| formula | symmetry | system | functional | remark | result | lab value |
|---|---|---|---|---|---|---|
| Si$_2$TiV | Cmmm | - | PET-MAD-S 1.6 (machine-learned potential) | - | energy of formation -0.4 eV per atom | - |
| FO$_2$V | P4/mmm | in the unit cell of NbO$_2$F | LDA | - | net moment 0.0 μB per atom | - |
| Cu$_5$S$_2$Se$_2$Te | R3m | - | PET-OMat-S (machine-learned potential) | without LO-TO splitting | top optical phonon 315 cm⁻¹ | - |
| Br$_5$Cs$_3$Zn | I4/mcm | (001) plane strained biaxially by -3% | r²SCAN | - | lattice constant a 9.382 Å; lattice constant c 15.70 Å; density 4.152 g/cm³; mean distance to the nearest neighbour 2.948 Å; shortest distance from Br to its first shell of neighbours 2.410 Å; longest distance from Br to its first shell of neighbours 3.924 Å | unstrained Br5Cs3Zn (I4/mcm): a = 9.633, c = 15.141 Å (X-ray diffraction) |
| HfN | P63/mmc | - | GGA-PBE | doubtful | mean Fermi velocity 6.645 10⁵ m/s | - |
| Co2Pt3Si10 | I4/mmm | - | SevenNet-l3i5 (machine-learned potential) | - | bulk modulus 151 GPa | - |
| Fe$_2$Pd$_3$Pt$_3$ | P4mm | - | GGA-PBE | - | net moment 1.1 μB per atom | - |
| In4AlP5 | Cm | - | PET-MAD-S 1.6 (machine-learned potential) | - | shear modulus (Hill average) 33.47 GPa; Young's modulus (Hill average) 86.13 GPa | - |